Computed values

r2SCAN meta-GGA predicts that a neutral vacancy on the Sc sublattice in ScGe3 (space group Cmcm, #63) (32-site supercell) has a near-Fermi-level density of states (DOS, window half-width ≈ 0.4 eV) of 0.374 states/eV per atom. PET-OMat-S (machine-learned potential) gives a Hg atom occupying an Al lattice site (next to 12 Al) in AgCu2Al4 (space group R-3m, #166) (1-in-16 replacement) a substitutional energy of 0.79 eV. When CuCNS (P63mc) is measured, the band gap is 3.6 eV. HSE06 hybrid DFT predicts that 2H β-CuCNS has a theoretical largest spacing between adjacent energy levels near the Fermi level of 3.104 eV and a theoretical HOMO-LUMO energy gap ΔE_HL of 3.104 eV. HSE06+D3(BJ) gives a sheet of HfTa2Se6 (space group C2/m) (1 layer) a theoretical energy gap of 0.00 eV. HSE06 hybrid DFT gives a neutral vacancy on the P sublattice (4-fold site) in Y2Ir4CuP3 (space group P-4m2, #115) (pure-element reservoirs, 40-atom supercell) (remark: doubtful: it includes the strain energy of another functional's geometry) a formation enthalpy of 3.18 eV. PBEsol+DMFT predicts that L12 Fe3Ge has a maximum PM-phase persistent d-shell moment of 1.506 Bohr magnetons and a maximum instantaneous local moment of a d shell of 2.176 Bohr magnetons. r2SCAN+D3(BJ) predicts that a neutral Zn-on-Hg antisite (site 1 of 3) in CdHg4Zn3Te8 (space group Cmm2) (32-atom cell, from the pure elements) (remark: doubtful: it includes the strain energy of another functional's geometry) has a formation enthalpy of -0.60 eV. DFT-LDA gives CsCuCdSeS (space group C2/m, #12) a V/N of 26.3 Å^3/atom. PBEsol+SOC gives the (001) face of CoPt2 (space group Cmcm, #63) (film 3.8 angstroms in thickness) a net magnetization of 0.90 μB per atom. TM gives Ti2FeIr2CuAl2 (space group P-4m2, #115) a near-Fermi-level density of states (DOS, window half-width ≈ 0.4 eV) of 0.459 states/eV per atom. r2SCAN+D3(BJ) gives a neutral H interstitial in antiperovskite Rb3AuO (space group Pm-3m) (40-atom cell) a largest atomic spin magnetic moment of 0.094 Bohr magnetons. DFT (PBEsol) gives Ca6Al2O (space group C2/m, #12) a near-Fermi-level density of states (DOS, window half-width ≈ 0.4 eV) of 0.723 states/eV per atom.